Crystal	Symmetry	System	Method	Remark	Result	experiment
CsRbPdS2	Imm2	(010) surface, 11.0 Å film	r²SCAN	-	VBM depth below vacuum 3.9 eV	-
(110)-oriented Ti2TaIr surface	No. 123	4.4 Å film	r²SCAN	-	electronic DOS in a window of about ±0.2 eV centered on the Fermi energy 0.883 states/eV per atom	-
(010)-oriented Bi2Se2Te surface	No. 71	8.7 Å film	optB88-vdW	-	theoretical E_gap 0.3 eV	bulk Bi2Se2Te (alloy, R-3m): band gap = 0.25 eV (ARPES at 10-80 K)
(010)-oriented scandium(III) sulfide surface	No. 15	5.4 Å film	GGA-PBEsol	-	VBM depth below vacuum 5.6 eV	-
(010)-oriented SmSeO3Cl surface	No. 62	3.6 Å film	GGA-PBEsol	-	magnetic moment 0.8 μB per atom	-
YScN2	No. 164	S_N (next to 6 Y), 1 in 24	r2SCAN+D3(BJ)-ATM	-	theoretical largest gap near EF 0.370 eV; theoretical E_gap (HOMO-LUMO) 0.000 eV	-
Sc2Fe3Ir	No. 166	Mn_Fe, 1 in 12	PBEsol+DMFT	-	max. long-lived d moment (PM state) 1.828 μ_B; maximum instantaneous local moment of a d shell 2.617 μ_B	-
Mg14ZrAl	No. 38	Ag_Mg (site 5 of 7), 1 in 28	SOGGA	-	electronic DOS in a window of about ±0.4 eV centered on the Fermi energy 0.453 states/eV per atom	-
HfMn4Al	No. 216	V_Hf^×, 24-atom cell, from the pure elements	r²SCAN	doubtful	formation energy E_f 4.4 eV	-
Y3Ag3SnSe8	No. 166	Y_Ag^×, 30-atom cell	r²SCAN	-	mean outward displacement of first-shell atoms from the defect site -0.030 Å; maximum host-atom displacement Δr_max 0.145 Å	-
(001)-oriented Pt2Pd5 surface	No. 12	18.2 Å film	GGA-PBEsol	-	electronic DOS in a window of about ±0.2 eV centered on the Fermi energy 1.915 states/eV per atom	-
TaAl2	No. 62	-	HSE	-	electronic DOS in a window of about ±0.4 eV centered on the Fermi energy 0.309 states/eV per atom	-